Computed values

1. calcium scandium arsenide CaScAs in I4/mmm: DFT-r2SCAN B_0 60 GPa
2. calcium gallium arsenide Ca5Ga2As6 in Pbam, (010)-oriented surface: DFT-r2SCAN E_surf 0.83 J/m²
3. KMg5Sn2 in Immm: DFT-r2SCAN net magnetization 0.00 μB per atom
4. calcium rhenium oxide CaRe2O8 in P-3m1: DFT-r2SCAN ΔE_f -2.16 eV per atom
5. Bi2Se2S in Pnma: HSE06+D3 ΔE_f -0.42 eV per atom
6. rock-salt GaN in Fm-3m: the study of doping limits (r2SCAN+rVV10, against HSE06's band edges) E_CBM − E_pin for n-type doping -0.21 eV, p-type doping limit relative to the valence band maximum 0.90 eV
7. potassium copper zirconium sulfide KCuZrS3 in Cmcm: DFT-HSE06 calculated smallest direct band-gap energy E_g,dir 1.51 eV, calculated band-gap energy (incl. SOC) 1.47 eV [lab value: band gap = 1.4 eV (powder, diffuse reflectance), optical gap = 1.4 eV (at an unstated temperature, by diffuse reflectance, on a powder)]
8. Ba3GeO5 in I4/mcm: DFT-r2SCAN high-frequency dielectric constant ε_∞ (r2SCAN) 3.68